[PET-OMAD-S (machine-learned potential)] Al₃P₂As (P3m1, #156): C44 = 34.99 GPa
[r2SCAN+rVV10] γ-Nb₄N₃ (I4/mmm, #139): average DOS within approximately ±0.2 eV of the Fermi level = 0.367 states/eV per atom
[PBE] BeCd₃S₂Se₂ (P3m1, #156), +0.5% biaxial strain parallel to (112̄0): hole effective mass mh* harmonically averaged over directions = 0.378 m₀
[PBEsol] Nb₂Cu intermetallic (P4/mmm, #123): C13 = 139.7 GPa, C33 = 200.8 GPa, C44 = 31.58 GPa, Poisson's ratio νH in the Hill approximation = 0.397, polycrystalline longitudinal sound velocity = 5.117 km/s, speed of sound (shear waves, polycrystal) = 2.116 km/s
[PBEsol] cubic Li3Bi (Fm-3m): hole effective mass mh* harmonically averaged over directions = 0.216 m₀, arithmetic mean of the Voigt and Reuss shear moduli = 23.17 GPa, Young's modulus (Voigt–Reuss–Hill average) = 55.19 GPa, C11 = 41.44 GPa, C12 = 23.93 GPa
[PBE] SbVC₂, nanosheet, +1.2% in-plane biaxial strain: lowest zone-center optical phonon frequency (negative if imaginary) = 101.2 cm⁻¹
[PBEsol] Lu₂Si₂O₇ (Fd3̄m, #227): hole effective mass mh* harmonically averaged over directions = 1.317 m₀, arithmetic mean of the Voigt and Reuss shear moduli = 146.3 GPa, Young's modulus (Voigt–Reuss–Hill average) = 365.8 GPa, C11 = 455.9 GPa, C12 = 138.7 GPa; vs experimental value: Lu2Si2O7 (beta (type C), C2/m): Young's modulus = 198 GPa (ceramic, 300 K, nanoindentation)
[r2SCAN] Mn₄O₃S₃ (R32, #155): largest atomic spin magnetic moment = 4.255 Bohr magnetons
[r2SCAN] SnSi₅C₄Ge₂ (P3m1, #156), +0.5% biaxial strain parallel to (101̄0): average DOS within approximately ±0.4 eV of the Fermi level = 0.128 states/eV per atom, total energy per atom referenced to zero strain = 0.599 meV per atom, average in-plane stress (σxx + σyy)/2 (tensile > 0) = 1.468 GPa
[PBE] yttrium gallium nitride YGa₄N₅ (R3̄m, #166) (remark: doubtful): hole effective mass mh* harmonically averaged over directions = 0.965 m₀
[revPBE] Zn2SeTe (P-6m2): average DOS within approximately ±0.2 eV of the Fermi level = 0.190 states/eV per atom, average Fermi velocity = 4.847 10⁵ m/s
[LDA] Zr₂SiGe (Pmmm, #47) (remark: without LO-TO splitting): highest optical phonon frequency at Γ = 333 cm⁻¹
[MACE-MPA-0 (machine-learned potential)] RbLuAsI (R3m, #160): formation enthalpy = -1.15 eV/atom
[vdW-DF-cx] barium oxide BaO (P4/nmm, #129): volume per atom = 19.8 A^3/atom
[r2SCAN+rVV10] lanthanum iridium germanide LaIrGe₃ (I4mm, #107), -1% biaxial strain parallel to (001): average DOS within approximately ±0.2 eV of the Fermi level = 0.274 states/eV per atom
[PBEsol] Cu2GaN2I (I-4m2), on the lattice of Cu2AlN2I: computed band-gap energy = 0.00 eV
[PBEsol] L12 NbRu₃, at 2.5 GPa: lowest zone-center optical phonon frequency (negative if imaginary) = 146.2 cm⁻¹
[WC] cobalt telluride CoTe (P6₃/mmc, #194), at 1 GPa: average DOS within approximately ±0.2 eV of the Fermi level = 0.779 states/eV per atom, average Fermi velocity = 3.773 10⁵ m/s
[PBEsol] magnesium zinc oxide Mg₃Zn₅O₈ (Cm, #8): a-axis length = 21.41 Å, lattice constant b = 3.262 Å, cell parameter along the c axis = 5.633 Å, density ρ = 4.620 g/cm³, mean nearest-neighbour distance = 1.971 Å, conventional unit-cell parameter β = 105.3 °
[PBEsol] nickel sulfide NiS (Fm3̄m, #225), +1% biaxial strain parallel to (001): volume per atom = 12.8 A^3/atom; vs experimental value: unstrained NiS (R3m): volume = 13.96 Å³/atom (diffraction)
[SevenNet-l3i5 (machine-learned potential)] sodium oxide NaO₃ (I4/mcm, #140): lowest zone-center optical phonon frequency (negative if imaginary) = 74.62 cm⁻¹
[WC] bcc Fe (Im-3m): net magnetization = 2.08 Bohr magnetons per atom; vs experimental value: saturation moment per atom = 2.2 μB (bcc)
[PBEsol] NaCd intermetallic (Pmmn, #59), +1.2% strain applied along the [100] axis: volume per atom = 24.3 A^3/atom
[GW (G0W0 from PBEsol)] MgZnO2 (P-4m2), at 5 GPa: computed lowest direct bandgap = 3.953 eV; vs experimental value: MgZnO2 (alloy, P63mc): band gap = 4.5 eV (film)
[MACE-MPA-0 (machine-learned potential)] Fe₂CuNi intermetallic (P3m1, #156): lowest zone-center optical phonon frequency (negative if imaginary) = 70.47 cm⁻¹
[PBE0@PBE] sodium strontium bismuth oxide NaSr₃BiO₆ (R3̄c, #167), +1.2% strain applied along the [11̄00] axis: computed band-gap energy = 3.97 eV
[GLLB-SC] cadmium mercury zinc telluride CdHg₂Zn₅Te₈ (Pm, #6): hole effective mass mh* harmonically averaged over directions = 0.194 m₀
[PBEsol] rhenium oxide ReO₃ (P6₃22, #182), +1.5% biaxial strain parallel to (0001): out-of-plane strain normal to (0001) = -1.076 %
[PBE] defect chalcopyrite ZnIn₂Se₄: C33 = 43.98 GPa, C44 = 22.14 GPa, Poisson's ratio νH in the Hill approximation = 0.255, polycrystalline longitudinal sound velocity = 3.165 km/s, speed of sound (shear waves, polycrystal) = 1.816 km/s, Debye temperature from elastic constants = 196.8 K
[PBEsol] anatase (TiO₂), -1.2% strain applied along the [001] axis: a-axis length = 3.786 Å, cell parameter along the c axis = 9.438 Å, density ρ = 3.921 g/cm³, mean nearest-neighbour distance = 1.932 Å, shortest O–neighbor distance in the first coordination shell = 1.932 Å, distance from oxygen to the furthest atom in its first coordination sphere = 1.974 Å; vs experimental value: unstrained TiO2 (anatase, I41/amd): a = 3.784, c = 9.514 Å, density = 3.84 g/cm³ (specific gravity)
[r2SCAN] lead mercury sulfide Pb₃Hg₂S₅ (C2/m, #12): average nearest-neighbor distance at the 6-coordinate S site = 2.905 Å
[CHGNet 0.3.0+D3(BJ) (machine-learned potential)] W₄S₃Se₅ (Cm, #8), +0.75% biaxial strain parallel to (100): volume per atom = 19.1 A^3/atom